First-principles data

| crystal | symmetry | case | theory | remark | result | experiment |
|---|---|---|---|---|---|---|
| Mn2TiSnO6 | No. 146 | - | rigid-ion Morse (force field) | - | minimum optical phonon frequency ω_min at the Γ point (imaginary modes negative) 126.6 cm⁻¹ | - |
| manganese silicon nitride | No. 33 | - | SevenNet-0 (machine-learned potential) | - | mean atomic volume 11.1 Å3/atom | volume 10.89 Å³/atom (diffraction) |
| Mg2LaTaO6 | R-3 | +2% biaxial strain in the (0001) plane, other dimensions held | MACE-MPA-0 (machine-learned potential) | - | ΔE vs. the undeformed cell 11.72 meV per atom; average in-plane stress (tensile positive) 6.788 GPa | - |
| rocksalt scandium mononitride | - | +1.5% isotropic strain within the (001) plane | DFT (LDA) | - | ΔE vs. the undeformed cell 7.227 meV per atom; average in-plane stress (tensile positive) 6.853 GPa | - |
| β-lead(II) fluoride | - | - | PBE0 | - | calculated E_g 6.51 eV | band gap 5.0 eV (cubic) |
| GeSiN2O | Cc | -2% uniaxial strain along [010] | MACE-MPA-0+D3(BJ) (machine-learned potential) | - | ΔE vs. the undeformed cell 2.382 meV per atom; uniaxial stress σ (positive in tension) -2.914 GPa | - |
| Hf2ZrCN | No. 160 | -1.5% isotropic strain within the (0001) plane | DFT-PBEsol | - | N(E) within ~0.2 eV of E_F 0.687 states/eV per atom; ΔE vs. the undeformed cell 7.223 meV per atom; average in-plane stress (tensile positive) -5.570 GPa | - |
| FeSb2 | Pnnm | started as Pnn2 | DFT-r2SCAN | doubtful: the gap is so narrow that the bands may be crossed or inverted | calculated minimum vertical band gap 0.373 eV | smallest direct gap 0.13 eV (marcasite, optical conductivity) |